First-principles data

Experiment gives Lu2O3 (Ia-3) a formation enthalpy of -452.8 kcal/mol (298 K, combustion calorimetry). With r²SCAN, we obtain for bixbyite lutetium sesquioxide a formation enthalpy of -3.86 eV per atom. With HSE06+D3, we obtain for NaCrSi$_{2}$O$_{6}$ in C2/c, No. 15 a formation enthalpy of -2.73 eV per atom. Calculations on kagome Fe$_{3}$Sn$_{2}$ with HSE06+D3 yield a formation enthalpy of -0.06 eV per atom. Measurements on KI (Fm-3m) find a formation enthalpy of -327.9 kJ/mol (298 K). Calculations on KI in Fm-3m with r²SCAN yield a formation enthalpy of -1.71 eV per atom. Measurements on ThO2 (Fm-3m) find a formation enthalpy of -1226 kJ/mol (298 K). With rVV10, we obtain for thorium(IV) oxide (ThO$_{2}$) in Fm$\bar{3}$m, No. 225 a formation enthalpy of -4.12 eV per atom. With vdW-DF-cx, we obtain for NdAlGe in I4$_{1}$md, No. 109 a formation enthalpy of -0.74 eV per atom. With vdW-DF3-opt2, we obtain for Cs$_{2}$ZnGe$_{3}$S$_{8}$ in P2$_{1}$/c, No. 14 (remark: it relaxed far from the starting structure) a formation enthalpy of -0.77 eV per atom. Calculations on wurtz-stannite Cu$_{2}$CdSiS$_{4}$ with PBEsol yield a formation enthalpy of -0.55 eV per atom. With PBEsol, we obtain for defect chalcopyrite mercury indium selenide a formation enthalpy of -0.44 eV per atom. Calculations on cubic vacancy-ordered double perovskite rubidium hexaiodotellurate(IV) with HSE06+D3 yield a formation enthalpy of -0.85 eV per atom. As measured, CoO (Fm-3m) has a formation enthalpy of -237.9 kJ/mol. Calculations on rock-salt CoO in Fm-3m with r²SCAN+rVV10 yield a formation enthalpy of -1.11 eV per atom. Calculations on ScOs$_{2}$ in P6$_{3}$/mmc, No. 194 with optB88-vdW yield a formation enthalpy of -0.43 eV per atom. In the lab, NdFeO3 (Pnma) shows a formation enthalpy of -1358 kJ/mol (298.15 K, solid-state electrochemical cells and DSC). Calculations on neodymium ferrite (NdFeO$_{3}$) in Pnma, No. 62 with HSE06+D3 yield a formation enthalpy of -2.77 eV per atom. With HSE06+D3, we obtain for kagome CsTi$_{3}$Bi$_{5}$ a formation enthalpy of -0.36 eV per atom. In experiments on Cu3SbSe4 (I-42m), the formation enthalpy is -178.6 kJ/mol (powder, 298 K, EMF). With r²SCAN+rVV10, we obtain for Cu3SbSe4 in I-42m a formation enthalpy of -0.22 eV per atom. With LDA, we obtain for orthorhombic perovskite silver metaniobate in Pbcm, No. 57 a formation enthalpy of -2.10 eV per atom. Calculations on cubic caesium silver bismuth chloride with LDA yield a formation enthalpy of -1.52 eV per atom. Calculations on FeTe$_{2}$O$_{5}$Br in P2$_{1}$/c, No. 14 with r²SCAN, corrected for spin-orbit coupling yield a formation enthalpy of -1.14 eV per atom. Calculations on CaTa4O11 in P6322 with RPBE yield a formation enthalpy of -2.78 eV per atom. Calculations on FeB-type YNi in Pnma, No. 62 with revPBE yield a formation enthalpy of -0.44 eV per atom. With rVV10, we obtain for CeTe3 in Cmcm a formation enthalpy of -0.97 eV per atom. Calculations on seligmannite PbCuAsS$_{3}$ with rVV10 yield a formation enthalpy of -0.34 eV per atom. Calculations on beryllonite (sodium beryllium phosphate) with r²SCAN+rVV10 yield a formation enthalpy of -2.71 eV per atom. With RPBE, we obtain for half-Heusler MnNiSb a formation enthalpy of -0.23 eV per atom.